Crystal; Space group; System; Functional; Remark; Total magnetic moment per atom [μB/atom]; experiment
SrMn2Bi2; P-3m1; on the lattice of CaMn2Bi2; r2SCAN meta-GGA; -; 1.97; -
VInF3; Pm-3m; -; rSCAN; -; 0.00; -
InGeCrF6; P3; +0.75% uniaxial strain along [11-20]; r2SCAN+rVV10; -; 0.33; -
GdSnC; P4/nmm; -; r2SCAN meta-GGA; -; 2.26; -
FeIr3; P4/mmm; -; vdW-DF-C09; -; 0.00; -
VMnFeSn; F-43m; on the lattice of TaMnFeSn; DFT (PBEsol); -; 0.00; -
CoAg2SnSe4; I-4; -; r2SCAN meta-GGA; not the ground state; 0.38; -
MnSiO3; R-3; +0.8% biaxial strain in the (0001) plane; OFR2; -; 0.00; -
Heusler FeCo2Ge; -; -; HSEsol; -; 1.50; saturation moment per atom 1.385 μB (full-Heusler)
NaMoTl2F6; Fm-3m; -; LDA (VWN); -; 0.30; -
MgNi2O3; C2/m; -; optB88-vdW; -; 0.00; -
NiCN2; P-6m2; at 8 GPa; r2SCAN meta-GGA; -; 0.00; -
L12 MnNi3; -; -2% uniaxial strain along [001]; HISS; doubtful: the run may have ended in a false, metastable or unconverged electronic or spin state; 1.48; unstrained Ni0.75Mn0.25 (Pm-3m): saturation moment per atom 1.02 μB (atomically ordered)
Cu2MnSbS4; I-42m; -; rMS-RPBEl; -; 0.52; -
NaScMnCl6; P312; -; r2SCAN+rVV10; -; 0.56; -
CrFe5Pd4; Cmmm; -; DFT (PBEsol); doubtful; 1.08; -
SnVS4; R3m; on the lattice of SnMoS4; r2SCAN+rVV10; -; 0.17; -
Cu3Au-type VPt3; -; +3% uniaxial strain along [001], other dimensions held; r2SCAN meta-GGA; -; 0.34; unstrained VPt3 (Cu3Au type, Pm-3m): saturation moment per atom 0.0253 μB (atomically ordered)
CaCrOTe; Pmn2_1; -; HSE06 hybrid DFT; -; 0.09; -
FeIr4; R-3m; -; DFT (PBEsol); -; 0.48; -
NiCo3; Pmmm; -; r2SCAN+rVV10; -; 1.57; -
IrPtRu2Ni4Si4; I4mm; -; r2SCAN meta-GGA; -; 0.24; -
MnAg8; I4/mmm; -; DFT-LDA; not the ground state; 0.48; -
Fe2Ni; C2/m; -; r2SCAN meta-GGA; -; 2.19; -